Simulation summary

According to PBEsol on HSE06 bands + spin-orbit coupling, zinc-blende InP (F-43m) (-2.4% uniaxial strain along [111]) has an orientation-averaged electron mobility at 300 K of 3590 cm²/(V s), a μ_n (∥ stress, 300 K) of 3411 cm²/(V s), an average electron mobility perpendicular to the stress at 300 K of 3680 cm²/(V s), a Tr(μ_h)/3 at T = 300 K of 346.9 cm²/(V s), a μ_h along the stress axis at 300 K of 767.5 cm²/(V s) and an average hole mobility perpendicular to the stress at 300 K of 136.6 cm²/(V s). As measured, unstrained InP (cubic, F-43m) has a hole mobility of 150 cm²/(V s) (300 K). As measured, unstrained InP (zincblende, F-43m) has an electron mobility of 4500 cm²/(V s) (300 K). At the PBEsol on HSE06 bands + spin-orbit coupling level, AlSb (F-43m) shows an orientation-averaged electron mobility at 300 K of 340.7 cm²/(V s), a μ_n (∥ stress, 300 K) of 340.7 cm²/(V s), an average electron mobility perpendicular to the stress at 300 K of 340.7 cm²/(V s), a Tr(μ_h)/3 at T = 300 K of 465.1 cm²/(V s), a μ_h along the stress axis at 300 K of 465.1 cm²/(V s) and an average hole mobility perpendicular to the stress at 300 K of 465.1 cm²/(V s). Experiment gives it an electron mobility of 200 cm²/(V s) (295 K, Hall mobility) and a hole mobility of 420 cm²/(V s) (cubic, 300 K). At the PBEsol on HSE06 bands + spin-orbit coupling level, zinc-blende GaP (biaxial ε_∥ = +1.6%, (001) plane) shows an orientation-averaged electron mobility at 300 K of 472.2 cm²/(V s), an electron mobility μ_n (avg. in strained plane, T = 300 K) of 629.3 cm²/(V s), a cross-plane electron mobility (normal to the strained plane, 300 K) of 158.0 cm²/(V s), a Tr(μ_h)/3 at T = 300 K of 510.8 cm²/(V s), a 300 K average hole mobility in the plane of the applied strain of 420.8 cm²/(V s) and a hole mobility perpendicular to the strained plane at 300 K of 690.7 cm²/(V s). Measurements on GaP (zincblende, F-43m) find an electron mobility of 160 cm²/(V s) (300 K, donor density about 1e17 cm-3). Measurements on unstrained GaP (F-43m) find a hole mobility of 135 cm²/(V s) (295 K, Hall mobility). According to PBEsol on HSE06 bands + spin-orbit coupling, ScAlN2 (P-4m2) (-0.8% biaxial strain in the (001) plane) (remark: doubtful) has an orientation-averaged electron mobility at 300 K of 265.8 cm²/(V s), an electron mobility μ_n (avg. in strained plane, T = 300 K) of 284.4 cm²/(V s), a cross-plane electron mobility (normal to the strained plane, 300 K) of 228.7 cm²/(V s), a Tr(μ_h)/3 at T = 300 K of 55.14 cm²/(V s), a 300 K average hole mobility in the plane of the applied strain of 31.80 cm²/(V s) and a hole mobility perpendicular to the strained plane at 300 K of 101.8 cm²/(V s). According to PBEsol on HSE06 bands + spin-orbit coupling, diamond-cubic Ge (Fd-3m) (at p = 1 GPa) has an orientation-averaged electron mobility at 300 K of 3258 cm²/(V s) and a Tr(μ_h)/3 at T = 300 K of 1900 cm²/(V s). Experimentally, Ge (cubic, Fd-3m) at ambient pressure has a hole mobility of 1900 cm²/(V s) (300 K). Experimentally, Ge (diamond cubic, Fd-3m) at ambient pressure has an electron mobility of 0.39 m²/(V s) (298 K). According to PBEsol on HSE06 bands + spin-orbit coupling, zinc-blende ZnSe (F-43m) (+2% biaxial strain in the (001) plane) has an orientation-averaged electron mobility at 300 K of 763.8 cm²/(V s), an electron mobility μ_n (avg. in strained plane, T = 300 K) of 764.4 cm²/(V s), a cross-plane electron mobility (normal to the strained plane, 300 K) of 762.5 cm²/(V s), a Tr(μ_h)/3 at T = 300 K of 98.71 cm²/(V s), a 300 K average hole mobility in the plane of the applied strain of 81.35 cm²/(V s) and a hole mobility perpendicular to the strained plane at 300 K of 133.4 cm²/(V s). Measurements on ZnSe (F-43m) find an electron mobility of 530 cm²/(V s) (300 K, undoped). Measurements on unstrained ZnSe (F-43m) find a hole mobility of 28 cm²/(V s) (298 K). According to PBEsol on HSE06 bands + spin-orbit coupling, C2HfSi (P3m1) (biaxial ε_∥ = +0.8%, (0001) plane) has an orientation-averaged electron mobility at 300 K of 543.8 cm²/(V s), an electron mobility μ_n (avg. in strained plane, T = 300 K) of 754.0 cm²/(V s) and a cross-plane electron mobility (normal to the strained plane, 300 K) of 123.2 cm²/(V s). According to PBEsol on HSE06 bands + spin-orbit coupling, ordered Sc0.5In0.5N (R3m) (biaxial ε_∥ = -1.6%, (0001) plane) has an orientation-averaged electron mobility at 300 K of 644.1 cm²/(V s), an electron mobility μ_n (avg. in strained plane, T = 300 K) of 671.0 cm²/(V s), a cross-plane electron mobility (normal to the strained plane, 300 K) of 590.2 cm²/(V s), a Tr(μ_h)/3 at T = 300 K of 24.86 cm²/(V s), a 300 K average hole mobility in the plane of the applied strain of 35.01 cm²/(V s) and a hole mobility perpendicular to the strained plane at 300 K of 4.562 cm²/(V s). At the PBEsol on HSE06 bands + spin-orbit coupling level, ordered In0.5Ga0.5N (P3m1) shows an orientation-averaged electron mobility at 300 K of 1699 cm²/(V s), a basal-plane component of the electron mobility tensor at 300 K of 1606 cm²/(V s), an electron mobility μ_e in the c direction at 300 K of 1884 cm²/(V s), an electron mobility μ_n (avg. in strained plane, T = 300 K) of 1606 cm²/(V s), a cross-plane electron mobility (normal to the strained plane, 300 K) of 1884 cm²/(V s) and a Tr(μ_h)/3 at T = 300 K of 48.26 cm²/(V s). At the PBEsol on HSE06 bands + spin-orbit coupling level, Ga2ScN3 (I-4m2) shows an orientation-averaged electron mobility at 300 K of 1053 cm²/(V s), a basal-plane component of the electron mobility tensor at 300 K of 1085 cm²/(V s), an electron mobility μ_e in the c direction at 300 K of 990.8 cm²/(V s), a Tr(μ_h)/3 at T = 300 K of 95.78 cm²/(V s), a μ_h (⊥ c, 300 K) of 92.43 cm²/(V s) and a μ_h along c at 300 K of 102.5 cm²/(V s). According to PBEsol on HSE06 bands + spin-orbit coupling, B3 AlP (uniaxially strained by +2% along [111]) has an orientation-averaged electron mobility at 300 K of 479.0 cm²/(V s), a μ_n (∥ stress, 300 K) of 550.5 cm²/(V s), an average electron mobility perpendicular to the stress at 300 K of 443.2 cm²/(V s), a Tr(μ_h)/3 at T = 300 K of 131.7 cm²/(V s), a μ_h along the stress axis at 300 K of 48.53 cm²/(V s) and an average hole mobility perpendicular to the stress at 300 K of 173.2 cm²/(V s). Measurements on unstrained AlP (zincblende, F-43m) find an electron mobility of 80 cm²/(V s) (300 K, intrinsic). According to PBEsol on HSE06 bands + spin-orbit coupling, ZnO (F-43m) (at 10 GPa) has an orientation-averaged electron mobility at 300 K of 222.4 cm²/(V s). In the lab, ZnO (zincite, P63mc) at ambient pressure shows an electron mobility of 200 cm²/(V s) (lattice mobility). According to PBEsol on HSE06 bands + spin-orbit coupling, wurtzite SZn (P63mc) (uniaxially strained by +0.5% along [0001]) has an orientation-averaged electron mobility at 300 K of 457.1 cm²/(V s), a μ_n (∥ stress, 300 K) of 478.1 cm²/(V s), an average electron mobility perpendicular to the stress at 300 K of 446.5 cm²/(V s), a Tr(μ_h)/3 at T = 300 K of 41.22 cm²/(V s), a μ_h along the stress axis at 300 K of 30.06 cm²/(V s) and an average hole mobility perpendicular to the stress at 300 K of 46.80 cm²/(V s). In the lab, unstrained SZn (phase not stated) shows an electron mobility of 180 cm²/(V s) (298 K) and a hole mobility of 10 cm²/(V s) (single crystal, 300 K). At the PBEsol on HSE06 bands + spin-orbit coupling level, zinc-blende CdTe (F-43m) (biaxial ε_∥ = +3.6%, (001) plane) shows an orientation-averaged electron mobility at 300 K of 1281 cm²/(V s), an electron mobility μ_n (avg. in strained plane, T = 300 K) of 1269 cm²/(V s), a cross-plane electron mobility (normal to the strained plane, 300 K) of 1304 cm²/(V s), a Tr(μ_h)/3 at T = 300 K of 167.4 cm²/(V s), a 300 K average hole mobility in the plane of the applied strain of 130.1 cm²/(V s) and a hole mobility perpendicular to the strained plane at 300 K of 242.0 cm²/(V s). Measurements on unstrained CdTe (zincblende, F-43m) find an electron mobility of 1050 cm²/(V s) (300 K, high purity) and a hole mobility of 104 cm²/(V s). According to PBEsol on HSE06 bands + spin-orbit coupling, ordered Ge0.5Si0.5C (P-4m2) (remark: doubtful) has an orientation-averaged electron mobility at 300 K of 1336 cm²/(V s), a basal-plane component of the electron mobility tensor at 300 K of 1009 cm²/(V s), an electron mobility μ_n (avg. in strained plane, T = 300 K) of 1500 cm²/(V s), a cross-plane electron mobility (normal to the strained plane, 300 K) of 1009 cm²/(V s), a Tr(μ_h)/3 at T = 300 K of 381.1 cm²/(V s) and a μ_h (⊥ c, 300 K) of 384.0 cm²/(V s). According to PBEsol on HSE06 bands + spin-orbit coupling, MgB2C2 (P-3m1) has an orientation-averaged electron mobility at 300 K of 173.2 cm²/(V s), a basal-plane component of the electron mobility tensor at 300 K of 131.2 cm²/(V s), an electron mobility μ_e in the c direction at 300 K of 257.3 cm²/(V s), a Tr(μ_h)/3 at T = 300 K of 210.0 cm²/(V s), a μ_h (⊥ c, 300 K) of 40.76 cm²/(V s) and a μ_h along c at 300 K of 548.4 cm²/(V s). At the PBEsol on HSE06 bands + spin-orbit coupling level, antifluorite Na2S (Fm-3m) (at 1.5 GPa) shows an orientation-averaged electron mobility at 300 K of 95.91 cm²/(V s). At the PBEsol on HSE06 bands + spin-orbit coupling level, 1T-S2Sn shows an orientation-averaged electron mobility at 300 K of 73.82 cm²/(V s), a basal-plane component of the electron mobility tensor at 300 K of 78.12 cm²/(V s), an electron mobility μ_e in the c direction at 300 K of 65.23 cm²/(V s), a Tr(μ_h)/3 at T = 300 K of 17.49 cm²/(V s), a μ_h (⊥ c, 300 K) of 5.978 cm²/(V s) and a μ_h along c at 300 K of 40.50 cm²/(V s). In the lab, S2Sn (P-3m1) shows an electron mobility of 46 cm²/(V s) (single crystal, 298 K, n-type, vapor transport, annealed 500 C in <1 atm sulfur), an electron mobility of 18 cm²/(V s) (Hall mobility, n-type) and an electron mobility of 50 cm²/(V s) (single crystal). According to PBEsol on HSE06 bands + spin-orbit coupling, 3C-CSi (uniaxially strained by +2% along [001]) has an orientation-averaged electron mobility at 300 K of 2269 cm²/(V s), a μ_n (∥ stress, 300 K) of 2941 cm²/(V s), an average electron mobility perpendicular to the stress at 300 K of 1933 cm²/(V s), a Tr(μ_h)/3 at T = 300 K of 270.3 cm²/(V s), a μ_h along the stress axis at 300 K of 237.8 cm²/(V s) and an average hole mobility perpendicular to the stress at 300 K of 286.5 cm²/(V s). Measurements on unstrained CSi (3C, F-43m) find an electron mobility of 1000 cm²/(V s) (low field) and a hole mobility of 0.004 m²/(V s) (300 K). At the PBEsol on HSE06 bands + spin-orbit coupling level, Al2InN3 (P-3m1) shows an orientation-averaged electron mobility at 300 K of 474.1 cm²/(V s), a basal-plane component of the electron mobility tensor at 300 K of 452.6 cm²/(V s), an electron mobility μ_e in the c direction at 300 K of 517.0 cm²/(V s), a Tr(μ_h)/3 at T = 300 K of 45.26 cm²/(V s), a μ_h (⊥ c, 300 K) of 29.55 cm²/(V s) and a μ_h along c at 300 K of 76.68 cm²/(V s). According to PBEsol on HSE06 bands + spin-orbit coupling, HgH2 (P42/mnm) (remark: doubtful) has an orientation-averaged electron mobility at 300 K of 84.78 cm²/(V s), a basal-plane component of the electron mobility tensor at 300 K of 53.21 cm²/(V s), an electron mobility μ_e in the c direction at 300 K of 147.9 cm²/(V s), a Tr(μ_h)/3 at T = 300 K of 13.71 cm²/(V s), a μ_h (⊥ c, 300 K) of 19.57 cm²/(V s) and a μ_h along c at 300 K of 2.006 cm²/(V s). According to PBEsol on HSE06 bands + spin-orbit coupling, AlBaGeH (P3m1) has an orientation-averaged electron mobility at 300 K of 132.1 cm²/(V s), a basal-plane component of the electron mobility tensor at 300 K of 174.5 cm²/(V s), an electron mobility μ_e in the c direction at 300 K of 47.22 cm²/(V s), a Tr(μ_h)/3 at T = 300 K of 165.0 cm²/(V s), a μ_h (⊥ c, 300 K) of 205.6 cm²/(V s) and a μ_h along c at 300 K of 83.89 cm²/(V s). At the PBEsol on HSE06 bands + spin-orbit coupling level, ordered In0.5Ga0.5P (P3m1) (uniaxially strained by +2.4% along [0001]) shows an orientation-averaged electron mobility at 300 K of 2765 cm²/(V s), a μ_n (∥ stress, 300 K) of 2817 cm²/(V s), an average electron mobility perpendicular to the stress at 300 K of 2739 cm²/(V s), a Tr(μ_h)/3 at T = 300 K of 178.0 cm²/(V s), a μ_h along the stress axis at 300 K of 97.90 cm²/(V s) and an average hole mobility perpendicular to the stress at 300 K of 218.0 cm²/(V s). In the lab, In0.5Ga0.5P (alloy, F-43m) shows an electron mobility of 3000 cm²/(V s) (2e+15 carriers per cm³, 300 K, undoped, n-type) and a hole mobility of 40 cm²/(V s) (1e+18 carriers per cm³, 300 K, p-type, Zn-doped). At the PBEsol on HSE06 bands + spin-orbit coupling level, ordered AlP0.5As0.5 (P-4m2) shows an orientation-averaged electron mobility at 300 K of 637.0 cm²/(V s), a basal-plane component of the electron mobility tensor at 300 K of 534.2 cm²/(V s), an electron mobility μ_e in the c direction at 300 K of 842.8 cm²/(V s), an electron mobility μ_n (avg. in strained plane, T = 300 K) of 534.2 cm²/(V s), a cross-plane electron mobility (normal to the strained plane, 300 K) of 842.8 cm²/(V s) and a Tr(μ_h)/3 at T = 300 K of 149.6 cm²/(V s).